PET-OMat-S+D3(BJ) (machine-learned potential) gives ilmenite-type MgSnO3 (space group R-3) a volume of 11 Å³/atom. DFT (LDA) predicts that a sheet of WSeTe has a calculated smallest direct gap of 1.252 eV. DFT-PBEsol gives monoclinic Ge2OF5 (space group C2/m, no. 12) a density of 4.634 g/cm³, a mean distance to the nearest neighbour of 1.841 Å, a lattice constant a of 8.544 Å, a lattice constant b of 6.230 Å, a lattice constant c of 7.715 Å and a β of the conventional cell of 116.6 °. DFT-PBEsol gives orthorhombic HfZr3O8 (space group Pmm2, no. 25) (-2.4% uniaxial strain along [010]) a lattice constant a of 3.631 Å, a lattice constant b of 6.984 Å, a lattice constant c of 5.178 Å, a density of 7.338 g/cm³, a mean distance to the nearest neighbour of 2.061 Å and a shortest distance from O to its first shell of neighbours of 2.043 Å. PET-OMAD-S (machine-learned potential) predicts that tetragonal SnSi2 (space group I4/mmm, no. 139) has an energy relative to the P-3m1 structure of 143.4 meV/atom. r2SCAN0 gives cubic Cd2Ta2O7 (space group Fd-3m, no. 227) a calculated band gap of 4.7 eV. In experiments on Cd2Ta2O7 (Fd-3m), the band gap is 3.35 eV. DFT-r2SCAN predicts that monoclinic ZrHf3Si8 (space group Cm, no. 8) has a density of states within about 0.4 eV of the Fermi level of 0.222 states/eV per atom. GW (G0W0@PBE) gives trigonal LiGaS2 (space group P-3m1, no. 164) (+3% biaxial strain in the (0001) plane) a calculated band gap of 2.6 eV. When unstrained LiGaS2 (Pna21) is measured, the band gap is 4.15 eV. DFT-PBE predicts that B4N3P (space group Cm) (+2.4% shear strain between [010] and [100]) (remark: doubtful) has an electron effective mass of 0.45 m_e. DFT-PBE gives trigonal Cd6S3Se2Te (space group P3m1, no. 156) (-0.75% biaxial strain in the (0001) plane) a strain normal to the (0001) plane of 0.642 %. MACE-MPA-0 (machine-learned potential) gives Ba2ZrTaO6 (space group P4/mmm) (remark: without LO-TO splitting) a highest zone-center phonon of 520 cm-1. MACE-MPA-0 (machine-learned potential) predicts that MgZn4O5 (space group R3m) has a bulk modulus of 127 GPa. DFT-PBEsol gives an atomically thin sheet of W2S3Se (-0.5% uniaxial strain in its plane, at right angles to a shortest lattice vector) (remark: doubtful) an ionization potential of 5.4 eV. DFT-PBE predicts that SbNi2AlO6 (space group R3) has a lattice constant a of 5.097 Å, a lattice constant c of 13.66 Å, a density of 5.870 g/cm³, a mean distance to the nearest neighbour of 1.970 Å, a shortest distance from O to its first shell of neighbours of 1.901 Å and a longest distance from O to its first shell of neighbours of 2.111 Å. DFT-PBE gives rhombohedral Ga6PAs4Sb (space group R3, no. 146) a formation energy of -0.3 eV/atom. GFN1-xTB (tight binding) predicts that tetragonal In5AlP6 (space group P-4m2, no. 115) has a bulk modulus of 69 GPa. HSE06@PBE gives monoclinic Hg4SnGeSe8 (space group C2, no. 5) a calculated band gap of 1.0 eV. DFT-PBEsol predicts that tetragonal TiTaO4 (space group P-4m2, no. 115) has a magnetic moment of 0.2 μB/atom. DFT (LDA) gives trigonal Pd2In3 (space group P-3m1, no. 164) (remark: doubtful: it includes the strain energy of another functional's geometry) a formation energy of -0.4 eV/atom. As measured, it has a formation enthalpy of -285 kJ/mol (300 K, high-temperature direct drop calorimetry). GFN1-xTB (tight binding) predicts that trigonal CSi3 (space group P3m1, no. 156) (-2.4% uniaxial strain along [0001]) has a density of states within about 0.2 eV of the Fermi level of 0.031 states/eV per atom, an energy relative to the unstrained cell of 7.304 meV/atom and a uniaxial stress, positive in tension of -6.002 GPa. DFT-PBE gives monoclinic FePtPdNi (space group P2/m, no. 10) (+3% uniaxial strain along [100]) a density of states within about 0.2 eV of the Fermi level of 1.108 states/eV per atom, a mean Fermi velocity of 2.903 10⁵ m/s, a spin polarisation near the Fermi level of -65.70 %, a largest spin moment on one atom of 3.167 μB, an energy relative to the unstrained cell of 8.367 meV/atom and a uniaxial stress, positive in tension of 6.375 GPa. mBJ gives Pb2HfTiO6 (space group I4/m) a hole mass (harmonic mean over directions) of 0.745 m_e. rigid-ion Morse (force field) predicts that SrCaZrTiO6 (space group P4/n) (+1.2% uniaxial strain along [110]) has a volume of 13 Å³/atom. DFT-PBE predicts that LiPd7 (space group Fm-3m) has a volume of 15 Å³/atom. GFN1-xTB (tight binding) gives rhombohedral Ge2C3 (space group R-3m, no. 166) (at 4.5 GPa) a volume of 11 Å³/atom. DFT-r2SCAN gives tetragonal Cd2TeS (space group P-4m2, no. 115) a calculated smallest direct gap of 0.924 eV. DFT-PBE predicts that tetragonal CrVO4 (space group I4_1md, no. 109) (+0.75% shear strain between [100] and [001]) has a mean distance to the nearest neighbour of 1.852 Å, a shortest distance from V to its first shell of neighbours of 1.784 Å and a longest distance from V to its first shell of neighbours of 2.155 Å. Stillinger-Weber (force field) predicts that Zn5S3SeTe (space group R3m) (-3.6% biaxial strain in the (0001) plane, other dimensions held) has an energy relative to the unstrained cell of 49.94 meV/atom and a mean in-plane stress, positive in tension of -10.60 GPa. DFT-PBE predicts that orthorhombic HfSnO4 (space group Cmmm, no. 65) has a static dielectric constant of 18. r2SCAN+rVV10 predicts that tetragonal Nb2CN (space group P4/mmm, no. 123) (+1.5% shear strain between [001] and [110]) (remark: doubtful: the differences between the cells may be largely numerical noise or rounding) has a density of states within about 0.2 eV of the Fermi level of 0.432 states/eV per atom. DFT-PBEsol gives LiBr (space group F-43m) a formation energy of -1.7 eV/atom. As measured, LiBr (NaCl type, Fm-3m) has a formation enthalpy of -1.82 eV/atom (298 K). DFT-PBEsol predicts that hexagonal CrNb3S6 (space group P6_322, no. 182) (spins ferromagnetic) (remark: doubtful) has a density of states within about 0.4 eV of the Fermi level of 0.265 states/eV per atom and a largest spin moment on one atom of 2.520 μB.